| compound | space group | case | lab value | functional | remark | cell volume per atom [Å³ per atom] |
|---|---|---|---|---|---|---|
| Zn₂CuHf | No. 216 | - | - | TM | - | 14.6 |
| GeSi₅ | No. 44 | +1% uniaxial strain along [001] | - | r²SCAN | - | 20.6 |
| Sn₂GeSeS₂ | No. 8 | - | - | GGA-PBEsol | - | 23.2 |
| hcp calcium | No. 194 | - | Ca (Fm-3m): volume 43.63 Å³/atom (299 K, diffraction) | GGA-PBEsol | - | 40.8 |
| LaGeNO2 | Imma | - | - | r²SCAN | - | 11.6 |
| BaGeP2Se8 | C2/m | - | - | GGA-PBEsol | - | 24.8 |
| Co₄RhIr₅ | No. 38 | - | - | HSE | doubtful: the cell isn't fully relaxed | 13.5 |
| ordered In₀.₂₅Ga₀.₇₅P₀.₅As₀.₅ | No. 156 | - | - | PET-OMat-S (machine-learned potential) | - | 23.7 |